Calculated properties

Cu2InAlO4 (space group P-3m1) by SevenNet-0+D3(BJ) (machine-learned potential) -> G_VRH 37.23 GPa, E_VRH 102.8 GPa, second-order elastic constant C11 173.0 GPa, second-order elastic constant C12 81.57 GPa, second-order elastic constant C13 110.8 GPa, second-order elastic constant C33 480.2 GPa
Nb2Se5 (space group Pmmn) by SevenNet-0 (machine-learned potential) -> average volume per atom 30.4 Å³/atom
Pd2MnNiO4 (space group P2/m) by DFT (PBEsol) -> calculated energy band gap 0.00 eV
Rb2Li3VO4 (space group Ibam) by r2SCAN meta-GGA -> maximum local spin moment 1.750 μB
GaAs (space group P6_3/mmc) by r2SCAN meta-GGA -> B_0 79 GPa [experiment: GaAs (F-43m): bulk modulus = 75.5 GPa (300 K, adiabatic)]
SrCaHf2O6 (space group Amm2) by SevenNet-0 (machine-learned potential) (remark: without LO-TO splitting) -> highest phonon wavenumber at q = 0 (without LO–TO splitting) 696 1/cm
GeSi3O8 (space group C2) by LAK -> electron band mass 0.53 m_0
BaSnSTe (space group Pmm2), at the lattice parameters of BaNiSTe by DFT (PBE) -> calculated energy band gap 0.00 eV
HfSnGeSi3N8 (space group Pm), at 6 GPa by DFT (PBEsol) -> electron band mass 0.43 m_0
CdHfO3 (space group Cm) by DFT (PBE) -> unit-cell parameter a 13.88 Å, unit-cell edge length b 3.305 Å, lattice constant c 5.621 Å, density ρ 8.727 g/cc, mean distance to the closest neighbouring atom 2.112 Å, ∠(a, c) of the conventional cell 90.26 °
Ni2GeSi (space group P2_1) by DFT (PBEsol) -> unit-cell parameter a 4.581 Å, unit-cell edge length b 4.519 Å, lattice constant c 4.604 Å, density ρ 7.601 g/cc, mean distance to the closest neighbouring atom 2.359 Å, ∠(a, c) of the conventional cell 91.42 °
HfGe2TiO8 (space group Cmmm), at the lattice parameters of HfZr2TiO8 by DFT (PBE) -> calculated energy band gap 0.58 eV
cubic LaAlO3 (space group Pm-3m), +1% biaxial strain in the (111) plane by PET-OMAD-S (machine-learned potential) -> average volume per atom 11.1 Å³/atom [experiment: unstrained LaAlO3 (Pm-3m): volume = 11.11 Å³/atom (diffraction)]
InAlSb2 (space group Pmn21), -1.5% biaxial strain in the (100) plane by SevenNet-l3i5 (machine-learned potential) (remark: without LO-TO splitting) -> highest phonon wavenumber at q = 0 (without LO–TO splitting) 275 1/cm
ScVZn2 (space group P4/mmm), [100], [001] shear strain component = +2.4% by DFT-LDA -> magnetic moment per atom 0.30 μB/atom
InAu3O2 (space group Pmma), +1.5% uniaxial strain along [001] by PET-OMat-S (machine-learned potential) -> average volume per atom 19.9 Å³/atom